{"formula": "Ni2MnFe", "sg": "Pmmm", "case": "3 + 3 superlattice", "xc": "PET-OMat-S (machine-learned potential)", "remark": "doubtful: it relaxed to a cell whose proportions differ from the given one's by over 8%", "volume [Å³ per atom]": 11.7}
{"formula": "ordered BaMo0.5W0.5O4", "sg": "P2/c", "case": "superlattice with a 2 + 2 repeat", "xc": "PBEsol", "volume [Å³ per atom]": 16.5}
{"formula": "ordered Cr2Al0.5Ga0.5", "sg": "P4/mmm", "case": "superlattice with a 1 + 1 repeat", "xc": "PBEsol", "remark": "doubtful", "volume [Å³ per atom]": 12.2}
{"formula": "ordered ZrTaPt2Si0.5Ge1.5", "sg": "Pm", "case": "superlattice with a 1 + 1 repeat", "xc": "PET-OMAD-S (machine-learned potential)", "volume [Å³ per atom]": 16.0}
{"formula": "ordered Sr0.5Ca0.5Co2Ga2", "sg": "P2/c", "case": "superlattice with a 2 + 2 repeat", "xc": "MACE-MPA-0 (machine-learned potential)", "volume [Å³ per atom]": 18.2}
{"formula": "Fe3Pd2Pt2Ni", "sg": "I4mm", "case": "1 + 1 superlattice", "xc": "PBEsol", "volume [Å³ per atom]": 13.2}
{"formula": "CoNiFeCu", "sg": "Pmn21", "case": "2 + 2 superlattice", "xc": "EAM (force field)", "volume [Å³ per atom]": 11.4}
{"formula": "Cu2AlInBr8", "sg": "C2", "case": "2 + 2 superlattice", "xc": "PET-OMAD-S (machine-learned potential)", "volume [Å³ per atom]": 29.8}
{"formula": "Ba2PtAu", "sg": "R3m", "xc": "PET-OMat-S (machine-learned potential)", "volume [Å³ per atom]": 41.1}
{"formula": "AlNbO4", "sg": "Fd-3m", "xc": "r²SCAN", "volume [Å³ per atom]": 12.2}
{"formula": "α-AgGaO2", "sg": "R-3m", "observed": "AgGaO2 (Pna21): volume = 13.59 Å³/atom (293 K, diffraction)", "xc": "HSE06", "volume [Å³ per atom]": 12.1}
{"formula": "Ti2SeS", "sg": "P-6m2", "case": "3 + 3 superlattice", "xc": "PBEsol", "volume [Å³ per atom]": 15.3}